Within DFT-HSE06, a sheet of WSSe is found to have a calculated smallest valence-to-conduction band gap at the same k-point of 2.393 eV.
Experimentally, WTe2 (orthorhombic, Pmn21) has a density of 9.43 g/cm³ (298 K). 2H-WTe2 was studied in r²SCAN+rVV10, where its mass density equals 9.458 g/cm3, its mean NN distance equals 2.723 Å, its lattice parameter a equals 3.539 Å, its lattice constant c equals 14.21 Å and its average of the 3 shortest interatomic distances from the Te site equals 2.723 Å.
Experimentally, SiO2 (P42/mnm) has an optical gap of 8.75 eV (single crystal, 290 K, optical absorption threshold). α-quartz SiO2 [P3221] was studied in DFT-PBEsol, where its calculated smallest valence-to-conduction band gap at the same k-point equals 5.991 eV.
hexagonal B1 Fe1 Mo1 [P-62m] was studied in MACE-MPA-0 (machine-learned potential), where its incompressibility equals 262 GPa.
As measured, unstrained CoSi2 (Fm-3m) has a volume of 12.87 Å³/atom (diffraction). fluorite-type CoSi2 [Fm-3m] ((001) biaxial strain, ε = +1.5%) was studied in GFN1-xTB (tight binding), where its volume equals 14 A^3/atom.
Within DFT-PBE, LuYIr6B4 [P6/mmm] is found to have a mass density of 14.98 g/cm3, a mean NN distance of 2.377 Å, a lattice parameter a of 5.429 Å, a lattice constant c of 6.343 Å and an average of the 20 shortest interatomic distances from the Y site of 3.147 Å.
Within DFT-PBEsol, orthorhombic O8 V3 W1 [Cmmm] is found to have an electronic DOS in a window of about ±0.4 eV centered on the Fermi energy of 0.499 states/eV per atom, a spin polarization around the Fermi energy of 51.58 % and a largest atomic spin magnetic moment of 1.057 μ_B.
Within DFT-PBE, tetragonal Al1 As3 Ga2 [I-4m2] (uniaxial [110] strain of +1%) is found to have a volume of 24 A^3/atom.
hexagonal Mo1 Re1 S4 [P-6m2] was studied in PBE+D3(BJ), where its electronic DOS in a window of about ±0.2 eV centered on the Fermi energy equals 0.575 states/eV per atom.
orthorhombic Hf2 O6 Sn1 [Immm] was studied in DFT-PBE, where its volume equals 11 A^3/atom.
As measured, AgF2 (Pbca) has a volume of 13.59 Å³/atom (diffraction). alpha-AgF2 was studied in DFT (LDA), where its volume equals 13 A^3/atom.
Within DFT-PBEsol, orthorhombic C1 N2 Ta3 [Imm2] is found to have a volume of 11 A^3/atom.
Experiment gives BaTiO3 (P4mm) a smallest direct gap of 3.05 eV (298 K, optical absorption). orthorhombic perovskite BaTiO3 was studied in GW (G0W0@PBEsol), where its calculated smallest valence-to-conduction band gap at the same k-point equals 3.855 eV.
Within DFT-PBEsol, CsPbI2Br perovskite [P4/mmm] is found to have a mass density of 4.843 g/cm3, a mean NN distance of 3.287 Å, a lattice parameter a of 6.278 Å, a lattice constant c of 5.862 Å and a minimum distance from Pb to any other atom of 2.931 Å.
Within vdW-DF-cx, cubic La1 Li3 [Fm-3m] is found to have a volume of 26 A^3/atom.
Within GFN1-xTB (tight binding), a 2D sheet of Mo1 S2 Se2 W1 (under an in-plane biaxial strain of +0.75%) is found to have an E_strained − E_unstrained of 1.231 meV per atom and a mean in-plane stress (σxx + σyy)/2 (negative in compression) of 0.833 N/m.